Simulation summary

lithium niobium oxide (LiNbO₃) (No. 14) (+2% uniaxial strain along [010]) was studied in PET-OMat-S (machine-learned potential), where its total energy per atom referenced to zero strain equals 1.685 meV atom⁻¹ and its σ_uniaxial (tensile > 0) equals 2.114 GPa.

VHfCN (No. 160) was studied in PET-OMAD-S (machine-learned potential), where its softest optical mode frequency at q = 0 (negative if unstable) equals 166.8 cm^-1.

Within LDA, 2H-TaSe₂ (remark: doubtful: it includes the strain energy of another functional's geometry) is found to have a total energy with respect to the R3m structure of 4.08 meV atom⁻¹.

Within r2SCAN+D3(BJ), Al2TeSe (R3m) is found to have an E_form of -0.6 eV/atom.

When unstrained TiMn2 (P63/mmc) is measured, the volume is 13.27 Å³/atom (diffraction). Within PET-OMat-S (machine-learned potential), TiMn₂ intermetallic (No. 194) (-2.25% biaxial strain in the (0001) plane) is found to have a cell volume per atom of 12 Å³ per atom.

Within rev-vdW-DF2, Ge₂Al₂Te₅ (No. 164) is found to have a density of 5.687 g/cm^3, a mean distance to the closest neighbouring atom of 2.859 Å, a cell parameter a of 4.100 Å, a c lattice constant of 16.79 Å and an average distance from the Al site to its 6 nearest neighbors of 2.867 Å.

Within GGA-PBEsol, WVP2Br2 (P-6m2) (remark: doubtful) is found to have a calculated VBM–CBM gap of 0.0 eV.

hafnium niobium oxide (HfNb₃O₈) (No. 47) was studied in MACE-MPA-0 (machine-learned potential), where its arithmetic mean of the Voigt and Reuss shear moduli equals 71.66 GPa, its polycrystalline Young's modulus (Hill) equals 193.7 GPa, its ν_H equals 0.352, its longitudinal sound velocity v_l (polycrystalline) equals 6.933 km/s, its polycrystalline transverse sound velocity equals 3.317 km/s and its elastic-constant Debye temperature T_D equals 479.4 K.